crystal	space group	system	theory	remark	result	lab value
Co<sub>2</sub>Si<sub>2</sub>Zr(100) surface	I4/mmm	5.6 Å thick	GGA-PBEsol	-	γ<sub>surf</sub> 2.9 J m⁻²	-
TaO2	I41/amd	(110) surface, 5.7 Å film	r²SCAN	-	work function Φ 3.7 eV	-
tetragonal Mo<sub>5</sub>Si<sub>3</sub>	I4/mcm	In atom occupying a Si lattice site (In<sub>Si</sub>) (next to 8 Mo and 2 Si), 16.7% In-doped	GGA-PBEsol	-	electronic density of states near the Fermi level (within about 0.4 eV) 0.592 states/eV per atom	-
rock salt NTi	Fm-3m	In atom occupying a Ti lattice site (In<sub>Ti</sub>), 1 of 16 replaced	GGA-PBE	-	unit-cell edge length a 4.282 Å; ⟨d⟩ from the doped site to its 6 NNs 2.212 Å; volume change per atom 2.484 %	-
S<sub>3</sub>Sn<sub>2</sub>Te(010) surface	Imm2	8.0 Å thick	PET-MAD-S 1.6 (machine-learned potential)	-	γ<sub>surf</sub> 0.2 J m⁻²	-
Ga<sub>7</sub>InSSe<sub>7</sub>	P3m1	neutral Se vacancy (V<sub>Se</sub>) (site 4 of 7), 48-atom supercell, referenced to the pure elements	PET-MAD-S 1.6+D3(BJ) (machine-learned potential)	-	formation energy 3.4 eV	-
Ag(11-20) surface	R-3m	7.2 Å thick	GGA-PBEsol	-	theoretical energy band gap 0.0 eV	bulk Ag (phase not stated): band gap = 0 eV (a metal, no gap)
BrSSb	Pnma	neutral Sb vacancy (V<sub>Sb</sub>), 24-atom simulation cell	r2SCAN+rVV10	-	cell spin magnetic moment 1 Bohr magnetons; maximum site-projected spin moment 0.159 Bohr magnetons	-
AuSbTe<sub>2</sub>(11-20) surface	R3m	6.2 Å thick	GGA-PBE	-	electronic density of states near the Fermi level (within about 0.2 eV) 0.502 states/eV per atom	-
C<sub>8</sub>HfSi<sub>7</sub>	Pm	-	r²SCAN	-	unit-cell edge length a 5.449 Å; cell parameter along the b axis 3.135 Å; unit cell dimension c 10.30 Å	-
GaO<sub>4</sub>Ta(110) surface	I4<sub>1</sub>/amd	6.8 Å thick	optB88-vdW	-	CBM depth below vacuum 4.6 eV	-
HfS<sub>3</sub>	P2<sub>1</sub>/m	sheet, 1 ML	PBE+D3(BJ)	-	E<sub>f</sub> -1.3 eV/atom	-
ScGaO3	R-3	(11-20) surface, 10.4 Å film	GGA-PBE	-	average nearest-neighbour interatomic distance 1.961 Å; extent of the slab's atomic coordinates along the surface normal 9.623 Å; shortest interatomic distance d<sub>min</sub> 1.847 Å	-
GeSi<sub>4</sub>Sn(010) surface	Cm	H-capped slab of thickness 6.0 Å	HSE	-	ionization potential (IP) 5.2 eV	-
S<sub>4</sub>TaZr	P2/m	neutral S vacancy (V<sub>S</sub>) (next to 1 Ta and 2 Zr), 24-atom supercell, referenced to the pure elements	r2SCAN+D3(BJ)	-	formation energy 3.7 eV	-
MoSeTe<sub>3</sub>W	Pm	-	rev-vdW-DF2	-	harmonic mean of the directional hole effective masses 1.986 m_0	-
AlInO<sub>3</sub>	R3c	-	SevenNet-l3i5 (machine-learned potential)	-	E<sub>f</sub> -2.2 eV/atom	-
β-N<sub>4</sub>Si<sub>3</sub>	-	-	PBE+D3(BJ)	doubtful: it includes the strain energy of another functional's geometry	E<sub>f</sub> -1.1 eV/atom	formation enthalpy = -828 kJ/mol (powder, 298.15 K, fluorine combustion calorimetry)
Pb<sub>3</sub>S<sub>4</sub>SeSn<sub>2</sub>(11-20) surface	R3m	8.5 Å thick	WC	-	CBM depth below vacuum 3.3 eV	-
C<sub>2</sub>SiTi	P3m1	N atom occupying a C lattice site (N<sub>C</sub>) (site 2 of 6), 1 of 18 replaced	GGA-PBEsol	-	unit-cell edge length a 3.170 Å; unit cell dimension c 15.94 Å; ⟨d⟩ from the doped site to its 4 NNs 1.969 Å; volume change per atom -0.519 %	-
BrPPbZr	Pmn2<sub>1</sub>	sheet, 2 ML	optB88-vdW	-	electronic density of states near the Fermi level (within about 0.2 eV) 0.427 states/eV per atom	-
CTaV(11-20) surface	P3m1	4.5 Å thick	r²SCAN	-	electronic density of states near the Fermi level (within about 0.2 eV) 0.851 states/eV per atom	-
ZrCrRu2	P4/mmm	-	GGA-PBEsol	-	electronic density of states near the Fermi level (within about 0.2 eV) 1.104 states/eV per atom; mean carrier speed at the Fermi energy 2.302 10⁵ m/s; spin polarization around the Fermi energy 73.85 %; maximum site-projected spin moment 2.227 Bohr magnetons	-
CuNi	-	(100) film, roughly 8 Å in thickness, a {111} face of the cubic parent, outermost copper substituted with silver	GGA-PBEsol	-	work function Φ 4.8 eV	-